ruthenium metal was studied in LDA (VWN), where its electronic DOS in a window of about ±0.2 eV centered on the Fermi energy equals 0.792 states/eV per atom.
TaNbO₅ in C2/m, no. 12 (C2/m chemical order, 0% hetero-pairs) was studied in HSE06@PBE, where its computed energy gap equals 4.7 eV.
Zn2In2S5 in P-3m1 (on the lattice of Zn2Ga2S5) was studied in HSE06 hybrid DFT, where its computed smallest direct gap equals 1.057 eV. In experiments on unstrained Zn2In2S5 (IIIa, R3m), the band gap is 2.62 eV (300 K, direct, E perpendicular to c, reflection).
Within WC, CsHgSbSe₃ in Cmc2₁, no. 36 ((100) plane strained biaxially by +2%, remaining dimensions unchanged) is found to have a computed smallest direct gap of 1.134 eV. Experimentally, unstrained CsHgSbSe3 (Cmcm) has a band gap of 1.6 eV (powder, diffuse reflectance).